Simulation summary

* RbGaH4 [F-43m], +1% biaxial strain in the (111) plane: r2SCAN+D3(BJ)-ATM ε(0) 5.3
* ZnBe$_2$Se$_3$ [Cc], +3.6% biaxial strain parallel to (001), zero out-of-plane strain: r2SCAN ε(0) 9.0
* NbTaPbO$_6$ [Cm]: r2SCAN ε(0) 26.9
* Ga$_2$BP$_3$ [Cmc2$_1$]: PBEsol ε(0) 12.3
* BeZn3S4 [R3m]: r2SCAN ε(0) 8.4
* Sr3Ca3SnS8 [R-3m], +3% uniaxial strain along [11-20]: PBEsol (remark: doubtful) ε(0) 11.4
* In$_2$Tl$_2$BrCl$_5$ [P1]: r2SCAN ε(0) 15.9
* Mg$_2$SiO$_4$ [Cmc2$_1$], +2.4% biaxial strain parallel to (001), zero out-of-plane strain: PBEsol ε(0) 21.8; vs measured: unstrained Mg2SiO4 (Pnma): static permittivity 6 (ceramic, at 1 MHz, bulk density 2.8 g/cm3)
* FeSeS [Pmn2$_1$]: SOGGA (remark: doubtful) ε(0) 31.1
* HgRbCsTe [F$\bar{4}$3m]: PBEsol ε(0) 14.4
* HfBi$_2$CdO$_6$ [R3]: r2SCAN ε(0) 33.3
* tetragonal SrHfO3 [I4/mcm], -0.75% biaxial strain in the (110) plane: PBEsol ε(0) 40.0; vs measured: unstrained SrHfO3 (orthorhombic perovskite, Pnma): static permittivity 26.2 (300 K, parallel-plate capacitance)